{"compound": "NaRuF6", "space_group": "R-3", "system": "biaxially strained by +1% in the (0001) plane", "method": "r²SCAN", "remark": "doubtful: two programs disagree under PBEsol", "volume [Å³ per atom]": 15}
{"compound": "CsRbZnTe", "space_group": "I-4m2", "method": "r²SCAN", "remark": "doubtful: two programs disagree under PBEsol", "volume [Å³ per atom]": 43}
{"compound": "monoclinic barium carbonate", "system": "under 8 GPa", "method": "GGA-PBEsol", "volume [Å³ per atom]": 12, "observed": "BaCO3 (Pnma) at ambient pressure: volume 15.23 Å³/atom (diffraction)"}
{"compound": "ordered Cd0.2Hg0.8Se", "space_group": "Imm2", "method": "GGA-PBEsol", "volume [Å³ per atom]": 29}
{"compound": "PbS2", "space_group": "I4/mcm", "method": "r²SCAN", "volume [Å³ per atom]": 24}
{"compound": "Ba2TaO4", "space_group": "I4/mmm", "system": "at 2 GPa", "method": "TM", "volume [Å³ per atom]": 16}
{"compound": "beta-Sn", "space_group": "I41/amd", "system": "+1.5% uniaxial strain along [100]", "method": "optB88-vdW", "volume [Å³ per atom]": 29, "observed": "unstrained Sn (I41/amd): volume 27.05 Å³/atom (diffraction)"}
{"compound": "HfTa2W3C6", "space_group": "P4/mmm", "method": "HISS", "volume [Å³ per atom]": 11}
{"compound": "BeZnTe2", "space_group": "Pmn21", "method": "GGA-PBEsol", "volume [Å³ per atom]": 25}
{"compound": "Ruddlesden-Popper Ba2ZrO4", "system": "under 12 GPa", "method": "r²SCAN", "volume [Å³ per atom]": 16, "observed": "Ba2ZrO4 (I4/mmm) at ambient pressure: volume 17.16 Å³/atom (diffraction)"}
{"compound": "BaCd2AgSi", "space_group": "I4mm", "method": "LDA", "volume [Å³ per atom]": 23}
{"compound": "HgBe3STe3", "space_group": "Amm2", "method": "r²SCAN", "volume [Å³ per atom]": 23}
{"compound": "TaMoS3Te", "space_group": "P3m1", "system": "biaxially strained by +2% in the (0001) plane", "method": "HSE06+D3(BJ)", "volume [Å³ per atom]": 19}
{"compound": "Hg2InAlI4", "space_group": "P1", "method": "GGA-PBEsol", "volume [Å³ per atom]": 37}
{"compound": "Al7P2As3Sb2", "space_group": "R3m", "system": "biaxially strained by -1.5% in the (10-10) plane", "method": "GGA-PBEsol", "volume [Å³ per atom]": 23}
{"compound": "ordered Cs0.5Rb0.5LiS", "space_group": "P4mm", "method": "GGA-PBEsol", "volume [Å³ per atom]": 24}
{"compound": "Ca2VO4", "space_group": "I4/mmm", "method": "SevenNet-l3i5 (machine-learned potential)", "volume [Å³ per atom]": 13}
{"compound": "In5NAs4", "space_group": "R3m", "method": "r²SCAN+rVV10", "volume [Å³ per atom]": 25}
{"compound": "AuMgBi", "space_group": "R-3m", "method": "r²SCAN", "volume [Å³ per atom]": 25}
{"compound": "HfNb2Mo5", "space_group": "I4/mmm", "method": "GGA-PBEsol", "volume [Å³ per atom]": 16}
{"compound": "Mg2Cu3S4Te", "space_group": "R3m", "system": "-1.5% axial strain in the [0001] direction", "method": "PET-OMat-S (machine-learned potential)", "volume [Å³ per atom]": 21}
{"compound": "CsCl-type PtAl", "method": "GGA-PBEsol", "volume [Å³ per atom]": 14}
{"compound": "Mg3Cu2", "space_group": "P-3m1", "method": "mBEEF", "volume [Å³ per atom]": 18}
{"compound": "K2AuCuS2", "space_group": "C2/m", "method": "GGA-PBEsol", "volume [Å³ per atom]": 29}
{"compound": "La2LuY3Bi6", "space_group": "C2/m", "method": "r²SCAN+SOC", "volume [Å³ per atom]": 33}
{"compound": "MoS3 (molybdenum(VI) sulfide)", "space_group": "Imma", "method": "GGA-PBEsol", "volume [Å³ per atom]": 19}
{"compound": "La2AgCuSi2", "space_group": "P-6m2", "method": "LDA", "volume [Å³ per atom]": 21}
{"compound": "Pt3Sn2Pb", "space_group": "R32", "method": "r²SCAN", "volume [Å³ per atom]": 21}
{"compound": "HfNbCN", "space_group": "I41md", "method": "HISS", "volume [Å³ per atom]": 11}
{"compound": "TaNi5", "space_group": "Cmmm", "system": "biaxially strained by -1.5% in the (001) plane", "method": "HISS", "volume [Å³ per atom]": 11}
{"compound": "ordered RbLiTe0.5Se0.5", "space_group": "Imma", "system": "-1% axial strain in the [001] direction", "method": "HSE", "volume [Å³ per atom]": 30}
{"compound": "Zn2OCl2", "space_group": "P-3m1", "method": "PBEsol+D3", "volume [Å³ per atom]": 15}